Computed values

| Crystal | Symmetry | Case | Functional | Remark | Result | measured |
|---|---|---|---|---|---|---|
| CoPb2TeO6 | Fm-3m | +3% biaxial strain in the (001) plane | GGA-PBE | not the ground state | density of states within about 0.2 eV of the Fermi energy 0.533 states/eV per atom; near-E_F spin polarization -99.14 %; maximum spin magnetic moment on a single atom 2.536 μB; energy relative to the unstrained structure 4.956 meV/atom; half-trace of the in-plane stress tensor (compression negative) 2.934 GPa | CoPb2TeO6 (P21/c): ordered moment = 2.43 μB (for Co, at 5 K, by neutron diffraction, on a powder) |
| L10 FePt | P4/mmm | - | LDA | - | density of states within about 0.2 eV of the Fermi energy 0.709 states/eV per atom; Fermi velocity averaged over the Fermi surface 4.651 10⁵ m/s; near-E_F spin polarization -36.04 %; maximum spin magnetic moment on a single atom 2.846 μB | ordered moment = 2.8 μB (for Fe, by neutron diffraction, on a bulk sample) |
| HfRuPtSi2 | I-4m2 | - | WC | - | density of states within about 0.2 eV of the Fermi energy 0.352 states/eV per atom | - |
| Hf2TiC3 | I4/mmm | - | rSCAN | - | density of states within about 0.2 eV of the Fermi energy 0.123 states/eV per atom | - |